{"compound": "Pd₅Bi₂O₈", "space_group": "P4̄m2, No. 115", "method": "r2SCAN+rVV10", "volumetric mass density [g/cc]": 9.20, "atomisation energy per atom [eV atom⁻¹]": 4.14}
{"compound": "Mn₂Sr₂OSe₂F₂", "space_group": "I4/mmm, No. 139", "method": "r²SCAN", "net magnetization [μ_B/atom]": 0.00}
{"compound": "TiNaCl₃", "space_group": "Pnma, No. 62", "method": "r2SCAN+U+rVV10", "V/N [Å³ per atom]": 21.8}
{"compound": "NaNiF4", "space_group": "Cmc21", "system": "transition: Néel", "method": "r2SCAN+U fit to orders, Monte Carlo", "Néel temperature T_N from a fit to the energies of magnetic orderings [K]": 93}
{"compound": "Ba₄OTe₃", "space_group": "P4/nmm, No. 129", "method": "r²SCAN", "V/N [Å³ per atom]": 38.4}
{"compound": "Fe₄Na₆O₉", "space_group": "C2, No. 5", "method": "r²SCAN", "formation energy [eV atom⁻¹]": -1.73}
{"compound": "BeAu", "space_group": "Pm3̄m, No. 221", "method": "PBE", "volumetric mass density [g/cc]": 13.16, "atomisation energy per atom [eV atom⁻¹]": 3.51, "DOS at E_F [per eV per atom]": 0.24}
{"compound": "Cr₂Ce₃N₆", "space_group": "I4/mmm, No. 139", "method": "r²SCAN", "V/N [Å³ per atom]": 12.5}
{"compound": "Ca₅Ba₄P₆", "space_group": "P31m, No. 157", "method": "r2SCAN+rVV10", "volumetric mass density [g/cc]": 3.28, "energy above the convex hull of competing phases [meV/atom]": 24, "atomisation energy per atom [eV atom⁻¹]": 4.07}
{"compound": "Na3TaS4", "space_group": "I-43m", "method": "r2SCAN+rVV10", "calculated energy band gap [eV]": 2.50}
{"compound": "triclinic hilgardite (Ca₂B₅O₉Cl·H₂O)", "space_group": "P1, No. 1", "method": "HSE06", "calculated energy band gap [eV]": 6.92}
{"compound": "EuPF₆Cl", "space_group": "R3m, No. 160", "system": "transition: Curie", "method": "r2SCAN+rVV10 fit to orders", "Curie-Weiss temperature from energy mapping [K]": 9, "magnon bandwidth from energy mapping [meV]": 1, "spin-wave stiffness constant from a fit to the energies of magnetic configurations [meV Å²]": 2}
{"compound": "Li₃Co₂P₃O₁₁", "space_group": "P1, No. 1", "method": "r2SCAN+U", "V/N [Å³ per atom]": 11.2}
{"compound": "FeAgS₂", "space_group": "Pmc2₁, No. 26", "method": "r²SCAN", "formation energy [eV atom⁻¹]": -0.43}
{"compound": "Mn₂Bi₂Tl₃Cl₁₃", "space_group": "Cm, No. 8", "method": "r²SCAN", "volumetric mass density [g/cc]": 4.53, "energy above the convex hull of competing phases [meV/atom]": 66, "atomisation energy per atom [eV atom⁻¹]": 2.97}
{"compound": "WGd₆O₁₂", "space_group": "R3̄, No. 148", "method": "r²SCAN", "volumetric mass density [g/cc]": 8.18, "atomisation energy per atom [eV atom⁻¹]": 7.00}
{"compound": "CuKSeF", "space_group": "P4/nmm, No. 129", "method": "r²SCAN", "calculated energy band gap [eV]": 0.00}
{"compound": "Fe₅CuO₈", "space_group": "R3̄m, No. 166", "method": "r²SCAN", "formation energy [eV atom⁻¹]": -1.52}
{"compound": "pyrochlore Ti₂Y₂O₇", "method": "HSE06", "calculated minimum direct band gap [eV]": 4.52}
{"compound": "CrSrF₆", "space_group": "C2/m, No. 12", "method": "r2SCAN+U fit to orders, Monte Carlo", "Curie temperature T_C by total-energy mapping [K]": 6}
{"compound": "VO", "space_group": "Cm, No. 8", "measured": "VO (Fm-3m): formation enthalpy = -418.4 kJ/mol, or -2.168 eV/atom (298 K)", "method": "r2SCAN+U", "formation energy [eV atom⁻¹]": -2.08}
{"compound": "Pd₄GdSr₂As₄", "space_group": "Pmmm, No. 47", "method": "r²SCAN", "highest magnetic moment on any atom [μ_B]": 7.07, "net magnetization [T]": 0.36, "absolute value of the spin polarization at E_F [%]": 12, "energy gain of the FM state over the most stable alternative spin configuration [meV per magnetic atom]": 1}
{"compound": "Li₈O₇B₂", "space_group": "P1̄, No. 2", "method": "r²SCAN", "volumetric mass density [g/cc]": 2.03, "energy above the convex hull of competing phases [meV/atom]": 70, "atomisation energy per atom [eV atom⁻¹]": 4.91}
{"compound": "Pt₄PdGd", "space_group": "F4̄3m, No. 216", "method": "r²SCAN", "V/N [Å³ per atom]": 17.6}
{"compound": "CoFe3V2O10", "space_group": "C2", "method": "r2SCAN+U", "net magnetization [μ_B/atom]": 0.00}
{"compound": "Hf7O4N6Cl2", "space_group": "P-3m1", "method": "PBE", "formation energy [eV atom⁻¹]": -2.15}
{"compound": "CsAgH2", "space_group": "I-42d", "method": "HSE06", "calculated energy band gap [eV]": 3.50}
{"compound": "RbAgThTe3", "space_group": "Cmcm", "method": "PBE", "volumetric mass density [g/cc]": 6.05, "energy above the convex hull of competing phases [meV/atom]": -56, "atomisation energy per atom [eV atom⁻¹]": 3.83}
{"compound": "VRbBr₃", "space_group": "P6₃/mmc, No. 194", "method": "r2SCAN+rVV10", "calculated energy band gap [eV]": 2.44}
{"compound": "ZrHfSr₂O₆", "space_group": "C2/m, No. 12", "method": "r²SCAN", "V/N [Å³ per atom]": 13.8}
{"compound": "Bi₄AgMn₄Na₃", "space_group": "I4mm, No. 107", "method": "r2SCAN+rVV10", "current spin polarization P (maximized over direction) [%]": 15, "maximal altermagnetic spin-splitting energy [eV]": 0.26, "avg. altermagnetic splitting ΔE_avg [eV]": 0.052, "energy by which the lowest altermagnetic ordering is favored over its best non-AM competitor [meV per magnetic atom]": 0.0}
{"compound": "AlNaF₄", "space_group": "Cmcm, No. 63", "measured": "volume = 11.84 Å³/atom (diffraction)", "method": "PBE", "V/N [Å³ per atom]": 12.5}